First-principles data

At the GLLB-SC level, cubic PtZrGe in F4̄3m, no. 216 shows a calculated band gap of 1.5 eV. At the optB88-vdW level, cubic GeSn₇ in P4̄3m, no. 215 (-1.6% uniaxial strain along [110]) shows a density of states N(E) averaged over approximately EF ± 0.2 eV of 0.102 states/eV per atom, an E_strain of 1.543 meV atom⁻¹ and a uniaxial stress σ (positive in tension) of -0.881 GPa. According to GGA-PBE, cubic CdAg₂Mg in Fm3̄m, no. 225 has a mean atomic volume of 19 Å³ per atom. As measured, it has a volume of 18.29 Å³/atom (diffraction). At the GGA-PBEsol level, cubic NbTaNa₂O₆ in Fm3̄m, no. 225 shows a lowest optical phonon frequency at Γ (imaginary shown as negative) of -120.0 cm^-1, an ε∞ (isotropic average) of 5.710, a n_avg (long-wavelength limit, mean over directions) of 2.389 and a birefringence Δn (ne − no) of 0.000. According to Stillinger-Weber (force field), tetragonal Hg₂SeTe in P4̄m2, no. 115 (+5.4% shear strain between [110] and [001]) has a lowest optical phonon frequency at Γ (imaginary shown as negative) of 57.96 cm^-1. According to GGA-PBE, monoclinic Ga₄P₃As in Cm, no. 8 (-3% uniaxial strain along [010]) has a mean atomic volume of 21 Å³ per atom. According to r²SCAN, tetragonal RuNbSr₂O₆ in P4/mbm, no. 127 (remark: doubtful: it includes the strain energy of another functional's geometry) has an enthalpy of formation of -2.6 eV atom⁻¹. At the r²SCAN level, tetragonal NiCdCs₂F₆ in P4/mmm, no. 123 shows a magnetic moment of 0.0 Bohr magnetons per atom. At the LDA level, Ni3Pd3Sn2 in Pm shows a mean atomic volume of 14 Å³ per atom. According to rSCAN, VTaC2 in P-6m2 (remark: doubtful: it includes the strain energy of another functional's geometry) has an enthalpy of formation of -0.5 eV atom⁻¹. At the HSE06 level, wurtzite InAs in P6₃mc, no. 186 shows a calculated min. direct gap of 0.472 eV. Experimentally, InAs (wurtzite, P63mc) has a band gap of 0.48 eV (nanostructure, 10 K, polarized photocurrent spectroscopy). At the MACE-MPA-0 (machine-learned potential) level, orthorhombic Hf₂WNbO₈ in Immm, no. 71 (remark: without LO-TO splitting) shows a highest-frequency Γ mode without LO–TO splitting of 670 cm^-1. At the GGA-PBEsol level, Bi2O2Se in I4/mmm (+1.6% biaxial strain in the (001) plane) shows a lattice parameter a of 3.936 Å, a c lattice constant of 12.00 Å, a density of 9.445 g cm⁻³, an avg. NN distance rNN of 2.520 Å, a shortest bond length from Bi to its first coordination sphere of 2.327 Å and a largest Bi–ligand distance in the first coordination shell of 2.327 Å. Experiment gives unstrained Bi2O2Se (I4/mmm) a = 3.886, c = 12.207 Å (high-resolution X-ray diffraction). At the rev-vdW-DF2 level, orthorhombic TiZrSn₂O₆ in Pmm2, no. 25 (+1.5% uniaxial strain along [010]) (remark: doubtful) shows a directionally averaged hole effective mass (harmonic mean) of 0.513 mₑ. According to HSE06@PBE, a two-dimensional structure of Sn₂CO₂ (+1.5% biaxial strain in its plane) has a calculated min. direct gap of 2.104 eV. At the BLYP level, rhombohedral Pt₂CsSe₃ in R3̄m, no. 166 shows a directionally averaged hole effective mass (harmonic mean) of 1.516 mₑ. According to MACE-MPA-0+D3(BJ) (machine-learned potential), orthorhombic TiSc₂SrO₆ in Imm2, no. 44 has a mean atomic volume of 12 Å³ per atom. According to MACE-MPA-0 (machine-learned potential), tetragonal Pd₃Co₃Mg₂C₂ in P4̄m2, no. 115 has a mean atomic volume of 12 Å³ per atom. According to r²SCAN, AgInTe2 in P-4m2 has a mean atomic volume of 34 Å³ per atom. Experiment gives AgInTe2 (I-42d) a volume of 33.02 Å³/atom (diffraction). According to GGA-PBEsol, orthorhombic HgCdSe₂ in Pmn2₁, no. 31 has a shear modulus (VRH average) of 14.48 GPa, an isotropic Young's modulus in the Voigt–Reuss–Hill (VRH) scheme of 39.73 GPa, a νH of 0.372, a polycrystalline longitudinal sound velocity of 3.224 km/s, a transverse elastic wave velocity in the polycrystal of 1.455 km/s and a θD from elastic constants of 159.8 K. At the GGA-PBE level, cubic Co₂₁Zr₂C₆ in Fm3̄m, no. 225 shows a calculated lowest unoccupied minus highest occupied band energy on the Brillouin-zone sampling grid (can exceed the band gap, 0 if smaller than 0.1 eV) of 0.00 eV. At the SevenNet-l3i5 (machine-learned potential) level, orthorhombic RuOS in Pmn2₁, no. 31 (+1.6% biaxial strain in the (001) plane) shows a mean atomic volume of 13 Å³ per atom. At the LDA level, hexagonal AlBNAs in P6̄m2, no. 187 shows an elastic modulus C13 of 7.07 GPa, an elastic modulus C33 of 31.85 GPa, an elastic modulus C44 of 8.15 GPa and a νH of 0.263. At the Stillinger-Weber (force field) level, trigonal ZnCdSSe in P3m1, no. 156 (remark: without LO-TO splitting) shows a highest-frequency Γ mode without LO–TO splitting of 425 cm^-1.